formula & symmetry & case & measured & theory & remark & result \\
\hline
Na2PdNiH6 & P-3m1 & - & - & OFR2 & - & formation energy -0.20 eV/atom \\
K$_2$TaAlO$_6$ & Fm$\bar{3}$m & uniaxial ε_[001] = -4.5%, ε$_⊥$ = 0 & - & HISS & - & density of states within about 0.2 eV of the Fermi level 0.420 states/eV per atom; energy relative to the unstrained cell 27.18 meV/atom; uniaxial stress, positive in tension -18.32 GPa \\
distorted-rutile NbO$_2$ & I4$_1$/a & +0.5% (001) biaxial strain & unstrained NbO2 (I41/a): band gap = 0.88 eV & optB86b-vdW & - & calculated band gap 0.34 eV \\
NbCo$_2$Fe & P4/mmm & - & - & rVV10 & not the ground state & volume 13.1 Å³/atom \\
Y2Co4Si3P & P4mm & - & - & hybrid DFT (HSE06) & - & magnetic moment 0.14 μB/atom \\
Y2CoNi & P4/mmm & - & - & hybrid DFT (HSE06) & - & density of states within about 0.2 eV of the Fermi level 0.462 states/eV per atom; spin polarisation near the Fermi level 25.62 %; shear modulus (Hill average) 45.05 GPa; Young's modulus (Hill average) 109.9 GPa; elastic constant C11 127.5 GPa; elastic constant C12 47.49 GPa \\
HfVCoSi2 & I-4m2 & - & - & hybrid DFT (HSE06) & - & density of states within about 0.2 eV of the Fermi level 0.378 states/eV per atom; spin polarisation near the Fermi level 1.86 %; largest spin moment on one atom 2.564 μB \\
δ-GaSe & P6$_3$mc & +2.4% [11$\bar{2}$0]/[0001] shear strain & GaSe (P63mc): hole mass = 1.17 m_e (film, 3 layers, in the basal plane, room-temperature ARPES) & r2SCAN+D3(BJ) & - & hole mass (harmonic mean over directions) 0.308 m_e; energy relative to the unstrained cell 0.441 meV/atom; shear stress 0.213 GPa \\
SrAsH & R3m & - & - & r2SCAN+rVV10 & - & calculated smallest direct gap 1.935 eV \\
V3Co4Si & Pmmm & - & - & DFT-LDA & - & density of states within about 0.2 eV of the Fermi level 1.418 states/eV per atom; spin polarisation near the Fermi level 23.29 %; largest spin moment on one atom 1.163 μB \\
Mn$_2$Ir$_2$Co$_2$GaSi & P$\bar{4}$m2 & -0.75% (001) biaxial strain & - & hybrid DFT (HSE06) & - & density of states within about 0.2 eV of the Fermi level 0.285 states/eV per atom; spin polarisation near the Fermi level -2.68 %; largest spin moment on one atom 3.879 μB; energy relative to the unstrained cell 1.050 meV/atom; mean in-plane stress, positive in tension -1.703 GPa \\
MgC$_2$ & P4$_2$/mnm & - & - & hybrid DFT (HSE06) & - & volume 12.7 Å³/atom \\